We ran r²SCAN on Li10Au3Zn4GaAl2As10 (101) [C2] and found that its ionization potential is 4.15 eV.
We ran Ziman's formula (on r²SCAN's electron-phonon coupling, with PBEsol's spin-orbit correction) on Rb3Au3Zn4 [P-3m1] (spin-orbit: if heavy) and found that its r2SCAN phonon-limited temperature coefficient of resistivity α at 300 K with any correction for spin-orbit coupling is 0.342 % per K.
When CrB-type TaB (spin-orbit: if heavy) is calculated with the Boltzmann equation for a metal (r²SCAN, scaled by Ziman's formula, with PBEsol's spin-orbit correction), the r2SCAN Ziman electron-phonon resistivity at 77 K, SOC-corrected where applicable is 1.11 μΩ·cm.
We ran Meep, on r²SCAN with the gap of HSE06 on LiCuFeSnS4 [I-4] and found that its wire-grid polarisation extinction ratio for 193 nm light is 38.8 dB and its transmittance of the wire-grid polariser at a wavelength of 193 nm is 26 %.
We ran r²SCAN on GaAl(BO3)2 [R-3] (temperature: 300) and found that its maximum directional lattice thermal conductivity at 300 K from the Boltzmann transport equation with r2SCAN is 21.54 W m-1 K-1, its mean κ_lat at 300 K with no phonon–isotope scattering (r2SCAN phonon BTE) is 21.26 W m-1 K-1, its relative weight of four-phonon processes in the scattering of heat-conducting phonons at 300 K (r2SCAN Boltzmann transport) is 2.7 %, its phonon mean free path at 50% cumulative lattice thermal conductivity at 300 K (BTE, r2SCAN) is 52.0 nm, its BTE-calculated LTC along the a axis at 300 K using r2SCAN is 21.54 W m-1 K-1 and its lattice thermal conductivity along the b axis at 300 K (BTE, r2SCAN) is 21.54 W m-1 K-1.
When K3LiMg2Ge2O8 [Pca21] is calculated with r²SCAN+rVV10, the formation energy from the elements is -2.26 eV/atom.
When PbSnS2 [P21/m] (temperature: 300) is calculated with r²SCAN+rVV10, the maximum directional lattice thermal conductivity at 300 K from the Boltzmann transport equation with r2SCAN is 1.99 W m-1 K-1, the mean κ_lat at 300 K with no phonon–isotope scattering (r2SCAN phonon BTE) is 1.28 W m-1 K-1, the relative weight of four-phonon processes in the scattering of heat-conducting phonons at 300 K (r2SCAN Boltzmann transport) is 8.1 %, the phonon mean free path at 50% cumulative lattice thermal conductivity at 300 K (BTE, r2SCAN) is 16.1 nm, the BTE-calculated LTC along the a axis at 300 K using r2SCAN is 0.82 W m-1 K-1 and the lattice thermal conductivity along the b axis at 300 K (BTE, r2SCAN) is 1.99 W m-1 K-1. Experimentally, PbSnS2 (alloy, Pnma) has a thermal conductivity of 1.16 W/(m K) (in the basal plane, 295 K).
When GaV3O6F2 [Pmm2] is calculated with r²SCAN+U, the calculated density is 4.81 g/cm3 and the energy relative to competing phases is 11 meV per atom.
We ran r²SCAN on KBaAu4 [P6/mmm] and found that its atomic volume is 28.1 Å³ per atom.
We ran r²SCAN on HgCd3Sb3As2P3 [P21] and found that its maximum directional lattice thermal conductivity at 300 K from the Boltzmann transport equation with r2SCAN is 2.68 W m-1 K-1, its mean κ_lat at 300 K with no phonon–isotope scattering (r2SCAN phonon BTE) is 2.47 W m-1 K-1, its relative weight of four-phonon processes in the scattering of heat-conducting phonons at 300 K (r2SCAN Boltzmann transport) is 12.2 %, its phonon mean free path at 50% cumulative lattice thermal conductivity at 300 K (BTE, r2SCAN) is 215.2 nm, its BTE-calculated LTC along the a axis at 300 K using r2SCAN is 2.68 W m-1 K-1 and its lattice thermal conductivity along the b axis at 300 K (BTE, r2SCAN) is 2.57 W m-1 K-1.
When LaZnAlP2O [R3m] (temperature: 300) is calculated with Boltzmann equation in PET-MAD, on a structure that the potential relaxed and DFT didn't, the mean lattice thermal conductivity κ_L at 300 K (BTE, machine learning potential) is 8.82 W m-1 K-1, the highest principal lattice thermal conductivity at 300 K from the Peierls–Boltzmann equation with a machine-learned force field is 10.02 W m-1 K-1, the lattice thermal conductivity along the least conductive direction at 300 K (BTE, machine-learned potential) is 6.43 W m-1 K-1, the lattice thermal conductivity anisotropy ratio κ_max/κ_min at 300 K (BTE, machine-learned potential) is 1.56, the κ_L,avg (300 K, isotopically pure, BTE, MLIP) is 8.93 W m-1 K-1 and the mean relative phonon linewidth at 300 K (BTE, machine-learning potential) is 1.47 %.
When AgAlSi2As4 (101) [I-42m] is calculated with r²SCAN, the γ_surf is 0.64 J/m².